cupromolybdite (Cu3Mo2O9); r2SCAN; volume 14 Å³ per atom; vs measured: volume 13.74 Å³/atom (diffraction)
Al3Ti in I4/mmm, tetragonal; r2SCAN; shear modulus 96.0 GPa; Young's modulus 226 GPa; Poisson ratio 0.18; density 3.43 g/cm³; hydrostatic bulk modulus 116 GPa; universal anisotropy index 0.19; vs measured: Al3Ti (D0_22, I4/mmm): density 3.45 g/cm³; Al3Ti (tI8, I4/mmm): shear modulus 93 GPa (polycrystal, average of single-crystal constants), Young's modulus 215.7 GPa (polycrystal, average of single-crystal constants), bulk modulus 105.6 GPa (polycrystal, average of single-crystal constants)
FeV5O12 in P1; r2SCAN+U; electron density of states mass 4.8 m_e; effective density of conduction states at 300 K 2.6e+20 per cm³; distance to the next conduction band of its spin 0.08 eV; distance to the conduction bottom of the other spin 0.32 eV; hole mass 2.5 m_e; hole density of states mass 1.7 m_e
CClF3O3S in P2_1/c, monoclinic; HSE06; computed band gap 6.6 eV